PBEsol+DMFT run on MnCd3O4 (space group Pmmm) (remark: not the ground state) finished: largest long-lived d-shell local moment in the paramagnetic state = 4.859 Bohr magnetons, maximum short-time (τ = 0) d-shell moment = 4.873 Bohr magnetons
r2SCAN meta-GGA run on chalcostibite CuSbS2 (space group Pnma), +0.5% uniaxial strain along [001] finished: cell volume per atom = 21.1 A^3/atom; vs measured: unstrained CuSbS2 (Pnma): volume 20.70 Å³/atom (diffraction)
SCAN+rVV10 run on Ga2Al2N3As (space group P3m1) (remark: doubtful: the cell isn't fully relaxed) finished: enthalpy of formation = -0.62 eV atom⁻¹
HSE06 hybrid DFT run on Bi2CrAlO6 (space group R3), on the lattice of Bi2CrGaO6 finished: softest optical mode frequency at q = 0 (negative if unstable) = 67.89 cm⁻¹
SOGGA11 run on InGa2NAs2 (space group Cm) finished: mean density of states in a window of roughly ±0.4 eV centred on EF = 0.108 states/eV per atom
SevenNet-l3i5 (machine-learned potential) run on K2H6GeO6 (space group R-3) finished: cell volume per atom = 10.2 A^3/atom
PET-OMat-S (machine-learned potential) run on Au2Cs2Te5Se (space group C2) finished: shear sound speed (polycrystalline) = 0.835 km/s, θD from elastic constants = 81.55 K
DFT-LDA run on Al2In3P4Sb (space group R3m) (remark: doubtful: it includes the strain energy of another functional's geometry) finished: enthalpy of formation = -0.24 eV atom⁻¹
rVV10 run on Hf2SSe3 (space group P-3m1) finished: theoretical energy gap = 0.48 eV; vs measured: Hf2SSe3 (alloy, P-3m1): band gap 1.35 eV (300 K, optical absorption edge)
HLE17 run on Nb2MgO6 (space group C2/m) (remark: doubtful) finished: electron band mass = 1.73 m₀
MS-PBEl run on FeSi2 (space group Fm-3m), +3.6% biaxial strain in the (001) plane finished: cell volume per atom = 13.1 A^3/atom; vs measured: unstrained FeSi2 (P4/mmm): volume 12.88 Å³/atom (diffraction)
DFT-LDA run on AlIn3P3Sb (space group Pmm2), on the lattice of In3AlAs3Sb (remark: doubtful: the gap is so narrow that the bands may be crossed or inverted) finished: theoretical direct band gap = 0.090 eV
rVV10 run on Sn2Cu2Pt (space group P-6m2) finished: enthalpy of formation = -0.07 eV atom⁻¹
DFT (PBEsol) run on ZnMgSSe (space group P6_3mc) finished: theoretical energy gap = 1.91 eV
DFT-LDA run on TiRu2Ta (space group Fm-3m) finished: cell volume per atom = 14.5 A^3/atom
DFT (PBEsol) run on Sr6SSe3Te2 (space group C2/m) finished: softest optical mode frequency at q = 0 (negative if unstable) = 48.62 cm⁻¹, relative permittivity εr (electronic contribution, averaged over directions) = 5.638, average κL at 300 K = 3.916 W/(m K), isotopically pure lattice thermal conductivity κ_pure at 300 K, averaged over x, y and z = 3.970 W/(m K), polarization-averaged long-wavelength refractive index = 2.374
PET-OMat-S (machine-learned potential) run on TiV2O5 (space group Cmcm) finished: cell volume per atom = 11.9 A^3/atom
HSE06+D3(BJ) run on Bi4SSe3Te2 (space group R3m) finished: cell volume per atom = 28.4 A^3/atom
HSE06 hybrid DFT run on Cd2HgZnSe4 (space group Cm), +1.6% biaxial strain in the (001) plane, other dimensions held finished: theoretical direct band gap = 1.019 eV, E(ε) − E(0) = 4.990 meV per atom, mean in-plane stress σ∥ (positive = tensile) = 1.754 GPa
DFT (PBEsol) run on Tl2PdF6 (space group Fm-3m), -0.75% uniaxial strain along [110] finished: low-frequency dielectric constant = 15.8
PBEsol+DMFT run on PdTeSe4 (space group C2/m) finished: largest long-lived d-shell local moment in the paramagnetic state = 0.043 Bohr magnetons, maximum short-time (τ = 0) d-shell moment = 0.958 Bohr magnetons, quasiparticle mass renormalization = 1.023
HSE03 run on AuMnSc2C (space group P4/mmm), at 4 GPa (remark: not the ground state; without LO-TO splitting) finished: maximum zone-center phonon frequency (no LO-TO splitting) = 674 cm⁻¹
r2SCAN meta-GGA run on Cs2CaMgAs2 (space group P-4m2) finished: cell volume per atom = 34.0 A^3/atom
DFT-LDA run on Ag3NiIn2 (space group Pm) finished: cell volume per atom = 16.6 A^3/atom
vdW-DF-cx run on Ir4N (space group Pm-3m) finished: Poisson's ratio νH in the Hill approximation = 0.392, aggregate compressional wave velocity VP = 4.676 km/s, shear sound speed (polycrystalline) = 1.974 km/s, θD from elastic constants = 280.8 K
PET-OMAD-S (machine-learned potential) run on Pb5SSe2Te2 (space group R3m) finished: cell volume per atom = 29.8 A^3/atom
r2SCAN meta-GGA run on Ni2Pt3Ru (space group P3m1) finished: mean density of states in a window of roughly ±0.2 eV centred on EF = 1.029 states/eV per atom, spin polarization near the Fermi level = -29.61 %, max. atomic spin moment ms = 1.059 Bohr magnetons
r²SCAN+SOC run on Nb2HfC2 (space group Immm) finished: enthalpy of formation = -0.79 eV atom⁻¹
HSE06 hybrid DFT run on spinel In2CdO4 (space group Fd-3m), +1.2% biaxial strain in the (111) plane finished: unit-cell edge length a = 9.233 angstrom, theoretical density = 6.856 g cm⁻³, mean nearest-neighbour distance = 2.192 angstrom, shortest bond length from Cd to its first coordination sphere = 2.203 angstrom, maximum first-shell bond length around cadmium = 2.218 angstrom, relative change in the (111) interplanar spacing = -1.019 %; vs measured: unstrained In2CdO4 (spinel, Fd-3m): a = 9.165 Å, density 6.92 g/cm³ (powder)
DFT (PBEsol) run on GaAl3As2BiSb (space group Cm) (remark: without LO-TO splitting) finished: maximum zone-center phonon frequency (no LO-TO splitting) = 346 cm⁻¹
r²SCAN+rVV10 run on Sn3TiS3Se5 (space group P3m1) finished: enthalpy of formation = -0.70 eV atom⁻¹
HISS run on Cd4Br3Cl5 (space group Pm) finished: theoretical energy gap = 4.82 eV